Simulation summary

- tetragonal Mg2BiVN4 (space group I-4m2, tetragonal): PET-OMat-S (machine-learned potential) volume per atom 11.5 Å3/atom
- IrCr2O6 (space group P42/mnm): PBE+U volume per atom 10.6 Å3/atom
- monoclinic SnSiGe2 (space group Cm, monoclinic), (100) biaxial strain, ε = -1%: DFT-PBEsol volume per atom 24.4 Å3/atom
- monoclinic Ge2Sc2S2Te3 (space group Cm, monoclinic), under 1.5 GPa pressure: DFT (r2SCAN) volume per atom 25.5 Å3/atom
- Ag2FBr (space group P4/mmm): PET-MAD-S 1.6 (machine-learned potential) volume per atom 19.8 Å3/atom
- rutile titania: PW91 volume per atom 10.6 Å3/atom [observed: volume 10.38 Å³/atom (diffraction)]
- Sb2O5 (space group P21/c), at 10 GPa: DFT (r2SCAN) volume per atom 10.8 Å3/atom [observed: Sb2O5 (C2/c) at ambient pressure: volume 11.37 Å³/atom (diffraction)]
- monoclinic PtPdAu2 (space group P2/m, monoclinic): DFT-PBE volume per atom 16.7 Å3/atom